## lead indium oxide (PbIn2O4) (Fd-3m, cubic)
DFT (r2SCAN) results
energy of formation: -1.65 eV/atom

## Be2SnGePAs3 (P1, triclinic)
DFT-PBEsol results
energy of formation: -0.17 eV/atom

## strontium aluminum carbide (Sr4Al2C) (I4_1/amd, tetragonal)
DFT-PBEsol results
energy of formation: 0.18 eV/atom

## Ir3Ni2Cu (P3m1)
DFT-PBEsol results
energy of formation: 0.09 eV/atom

## InSH (P-6m2, hexagonal)
PET-OMAD-S (machine-learned potential) results
energy of formation: 0.06 eV/atom

## SiSb4Se7 (P-3m1, trigonal)
DFT (LDA) results
energy of formation: -0.21 eV/atom

## BaSrCeFeO6 (F-43m, cubic)
DFT (r2SCAN) results
energy of formation: -2.79 eV/atom

## LuNiPb (P63mc)
DFT (r2SCAN) results
energy of formation: -0.42 eV/atom

## Lu2NBi (P4/nmm, tetragonal)
DFT-PBEsol results
energy of formation: -1.30 eV/atom

## tin platinum oxide (SnPt2O6) (C2/m, monoclinic)
DFT (r2SCAN) results
remark: doubtful: it includes the strain energy of another functional's geometry
energy of formation: -0.97 eV/atom

## Pt10PbSi (Pmmm)
PET-MAD-S 1.6 (machine-learned potential) results
energy of formation: -0.14 eV/atom

## Y-Sn compound YSn2 (I4_1/amd, tetragonal)
GAM results
remark: doubtful: it relaxed to a cell whose proportions differ from the given one's by over 8%
energy of formation: -0.09 eV/atom
lab value: YSn2 (Cmcm): formation enthalpy = -194.5 kJ/mol (direct isoperibol calorimetry)